DFT results

In experiments on ZnS (F-43m), the band gap is 3.6 eV (sphalerite). HSE06 hybrid DFT predicts that zinc-blende ZnS in F-43m has a calculated minimum vertical band gap of 3.392 eV.
HSE06 hybrid DFT gives AgCuGa₂O₄ in No. 187 (at 1.5 GPa) a calculated minimum vertical band gap of 3.132 eV.
As measured, ZnCdSe2 (alloy, F-43m) at ambient pressure has a band gap of 2.1 eV (experimental value quoted from Adachi's 2009 compilation). HSE06 hybrid DFT gives ZnCdSe₂ in No. 8 (at 1 GPa) a calculated minimum vertical band gap of 1.840 eV.
BEEF-vdW predicts that Mg3SSe2 in Immm has a calculated minimum vertical band gap of 2.070 eV.